Computed values

## 3R-AgRhO2
r2SCAN+rVV10 results
computed band gap: 0.8 eV
measured: optical gap = 1.7 eV (the onset of absorption, at an unstated temperature, by diffuse reflectance, on a powder in KBr)

## lithium titanium oxide (Li2Ti2O5) in Ccc2, #37
hybrid DFT (HSE06) results
computed band gap: 5.6 eV

## potassium tin chloride (KSnCl3) in P21/m, #11
hybrid DFT (HSE06) results
computed band gap: 3.6 eV

## Cs3Ca2H4F3 in I4/mmm, #139
r2SCAN+rVV10 results
computed band gap: 4.0 eV

## thallium strontium chloride (Tl3SrCl5) in Cm, #8
r2SCAN+rVV10 results
computed band gap: 3.4 eV

## KNa2PS4 in Pmn21, #31
r2SCAN+rVV10 results
computed band gap: 3.3 eV

## orthorhombic KNbO3
hybrid DFT (HSE06) results
computed band gap: 3.4 eV

## 2H beta-GaSe
hybrid DFT (HSE06) results
computed band gap: 1.9 eV
measured: band gap = 1.98 eV (295 K, optical absorption)

## actinium silver oxide (AcAgO2) in R-3m, #166
r2SCAN+rVV10 results
computed band gap: 2.9 eV

## cesium lanthanum molybdenum oxide (CsLaMo2O8) in P4/nnc, #126
DFT (r2SCAN) results
computed band gap: 4.3 eV